First-principles data

crystal  symmetry  method  mean atomic volume [Å3/atom]  lab value
wurtzite SnC  -  DFT-PBE  16.4  -
hexagonal ThAg2  P6/mmm  r2SCAN+D3(BJ)  22.4  volume 22.65 Å³/atom (diffraction)
BaSrAlNbO6  I4/mmm  DFT-PBEsol  12.3  -
orthorhombic SnSi4Ge2C3  Imm2  PET-OMAD-S (machine-learned potential)  14.9  -
monoclinic Mo4S3Te5  Pm  PBE+D3(BJ)  22.2  -
rhombohedral NbMo  R-3m  PET-OMat-S (machine-learned potential)  16.9  -
trigonal Al2B2PN3  P3m1  PET-OMat-S (machine-learned potential)  10.0  -
CdCl2-type NiCl2  -  PBE+D3(BJ)  19.7  volume 20.31 Å³/atom (diffraction)
triclinic In4AlGaP2As4  P1  DFT-r2SCAN  25.5  -
trigonal LiCuClBr  P3m1  DFT-r2SCAN  21.5  -
c-Si  -  AM05  20.4  volume 20.02 Å³/atom (298 K, diffraction)
ZrNb3B8  P6/mmm  PET-OMat-S (machine-learned potential)  9.6  -